Computed values

Ti₆Al₂As in P6̄2m, #189, fixed Ti₆Ga₂As cell by r²SCAN => average nearest-neighbor distance ⟨dNN⟩ 2.622 Å, average distance from the Al site to its 9 nearest neighbors 2.713 Å
Ba₂AgSb in R3m, #160 by PBEsol (remark: doubtful) => static dielectric constant ε0 17.5
wurtzite GaN in P63mc, -1% biaxial strain in the (10-10) plane by PBEsol => calculated Eg^dir 1.956 eV; vs experimental value: unstrained GaN (wurtzite, P63mc): band gap 3.5 eV
Zr₄AuCu in I422, #97 by PBEsol => volume per atom 19.5 Å^3/atom
Ru₂CoNi₂ in C2/m, #12 by MACE-MPA-0 (machine-learned potential) => ω_max(Γ) of the simulation cell 251.2 cm^-1, E_mix (ref. Ru₂Co₃ and Ru₂Ni₃, both R3̄m) 5.609 meV/atom
SiF₄ in I4̄3m, #217 by r2SCAN+D3(BJ) => calculated Eg^dir 9.612 eV
K₂HSBr in P2₁/m, #11 by r2SCANh => calculated Eg^dir 4.673 eV
Rh₃Pt₆Zn₂Cd in C2/m, #12 by PBEsol => isotropic aggregate VP 4.743 km/s, polycrystalline shear wave velocity 2.415 km/s, elastic Debye temperature θD 330.2 K
Al2B4N3P3 in C222 by r2SCAN+D4 => calculated Eg^dir 0.848 eV
WNi₂ in P6/mmm, #191 by WC => lowest ω_opt(Γ) (< 0 if imaginary) 116.5 cm^-1
Hg₃Zn₄Se₇ in I4̄m2, #119 by r2SCANh+SOC => calculated Eg^dir 0.939 eV
ordered Hf₀.₅Ti₀.₅Au in P4mm, #99 by r²SCAN => formation enthalpy -0.53 eV/atom
ordered Al₀.₈Ga₀.₂As in Imm2, #44 by OFR2 => directionally averaged hole effective mass (harmonic mean) 0.231 mₑ
CdHg₂Zn₂Se₅ in I4̄m2, #119 by evGW@r2SCAN => calculated Eg^dir 0.987 eV
K2GeCl6 in I4/m, +4.5% shear strain between [100] and [001] by HISS+SOC => calculated Eg^dir 3.960 eV
ReO3-type WO₃, +3.6% biaxial strain parallel to (111), zero out-of-plane strain by HSE06 => calculated Eg^dir 2.529 eV, elastic strain energy 59.76 meV/atom, average in-plane stress (tensile positive) 18.25 GPa; vs experimental value: unstrained WO3 (P21/c): smallest direct gap 3.5 eV (direct optical gap, photoelectrochemical)